Simulation summary

According to HSE06, 2H-copper aluminum oxide (ε_biax = -1% in the (0001) plane) has a calculated E_g (direct) of 3.909 eV.
According to LDA, YSc₂N₃ in Immm, #71 has a wavenumber of the lowest-lying optical phonon at the Brillouin zone centre (negative if imaginary) of 158.0 cm^-1.
According to PBE, Sr3Ni2O5 in Immm has a lattice parameter a of 3.578 Å, a b of 3.825 Å, a lattice parameter c of 20.37 Å, a mass density of 5.483 g/cc, a mean nearest-neighbour (NN) spacing of 2.115 Å and a shortest Ni–X distance (X in the first shell) of 1.912 Å.
At the PBE level, Pb₂PH in P3m1, #156 shows a N(E) within ~0.2 eV of E_F of 0.230 states/eV per atom and a Fermi velocity averaged over the Fermi surface of 5.208 10⁵ m/s.
At the LDA level, magnesium titanate in I4/mcm, #140 (remark: doubtful) shows a m_h* (harmonic average over directions) of 0.621 m_e.
According to mBJ, Y₂Sc₃N₅ in C2/m, #12 (ε_biax = +3% in the (100) plane) has a calculated bandgap of 0.97 eV.
According to Stillinger-Weber (force field), CdZnSSe in P3m1, #156 (-2.4% [0001] uniaxial strain) has a volume per atom of 23.5 Å3/atom.
At the HSE06 level, MnCoO3 in R-3 shows a maximum local spin moment of 2.603 μB.
When Si (Fd-3m) is measured, the bulk modulus is 100 GPa (single crystal, 298 K, from single-crystal elastic constants). According to WC, c-silicon has a bulk modulus B of 94 GPa.
At the PBE level, EuPdRuAs₂ in P4/nmm, #129 (remark: doubtful) shows a N(E) within ~0.2 eV of E_F of 0.823 states/eV per atom and an electron spin polarization in an energy window around E_F of 57.15 %.
At the PET-OMat-S (machine-learned potential) level, NaLiB₂O₄ in I4̄, #82 shows a volume per atom of 8.1 Å3/atom.
At the HSE06@PBE level, KMgSb in P4/nmm, #129 (ε_biax = -3% in the (001) plane) shows a calculated bandgap of 1.83 eV.
Measurements on Te (P3121) find a volume of 33.99 Å³/atom (diffraction). According to MACE-MPA-0+D3(BJ) (machine-learned potential), trigonal tellurium (remark: doubtful: it relaxed to a cell whose proportions differ from the given one's by over 8%) has a volume per atom of 30.8 Å3/atom.
According to vdW-DF2, zinc-blende aluminum phosphide (ε_biax = +3% in the (111) plane) has a strain energy per atom of 20.11 meV/atom and a mean in-plane normal stress in the tension-positive convention of 4.644 GPa.
According to PBE, RuCo in Cmmm has a mass density of 10.28 g/cc, a mean nearest-neighbour (NN) spacing of 2.545 Å, a lattice parameter a of 2.726 Å, a b of 4.409 Å, a lattice parameter c of 4.299 Å and a ⟨d_NN⟩ (Co site, 14-fold coordination) of 2.737 Å.
According to PBE, HfZr₃O₈ in Amm2, #38 ((001) plane strained biaxially by -1.5%, remaining dimensions unchanged) has a mean nearest-neighbour (NN) spacing of 2.062 Å, a shortest Hf–X distance (X in the first shell) of 2.052 Å and a longest center-to-vertex distance in the Hf coordination polyhedron of 2.055 Å.